Computed values

PET-OMat-S (machine-learned potential) gives Cl4 Cu1 Na3 (space group I-42m) a cell volume per atom of 27.2 A^3/atom. DFT-PBEsol gives titanium orthosilicate (space group F-43m) a cell volume per atom of 20.6 A^3/atom. hybrid DFT (HSE06) predicts that YNbSe4 (space group C2/c) (-2% biaxial strain in the (010) plane) has a cell volume per atom of 24.1 A^3/atom. DFT (r2SCAN) predicts that GaAlN2 (space group R-3m) (at 4.5 GPa) has a cell volume per atom of 8.7 A^3/atom. DFT-PBEsol gives Ga3 Sc4 Si5 (space group Cm) a cell volume per atom of 16.7 A^3/atom. DFT-PBEsol gives aluminium tantalate (space group C2/m) a cell volume per atom of 11.8 A^3/atom. Experimentally, it has a volume of 11.73 Å³/atom (diffraction). PET-OMAD-S (machine-learned potential) gives La4 S1 Se3 (space group Pm-3m) a cell volume per atom of 26.7 A^3/atom. MACE-MPA-0 (machine-learned potential) predicts that Mg1 O6 Sr1 W1 Y1 (space group Cm) has a cell volume per atom of 13.5 A^3/atom.